DFT results

r²SCAN run on Ga2CuAu4 [Pbam] finished: mean density of states in a window of roughly ±0.4 eV centred on EF = 0.285 states/eV per atom
LDA run on bcc Fe [Im-3m] finished: mean density of states in a window of roughly ±0.4 eV centred on EF = 0.921 states/eV per atom, spin polarisation of the electronic states near the Fermi level = 32.12 %, largest atomic spin magnetic moment = 2.215 Bohr magnetons [expt.: ordered moment 2.2 μB (for Fe, neutron scattering)]
r2SCAN+SOC run on AuRh3La2Sb4 [P-4m2], neutral rhodium-on-antimony antisite defect (site 3 of 3), 30-atom simulation cell finished: mean density of states in a window of roughly ±0.4 eV centred on EF = 0.564 states/eV per atom
MS0 run on Hf7C3 [R-3m] finished: mean density of states in a window of roughly ±0.4 eV centred on EF = 0.557 states/eV per atom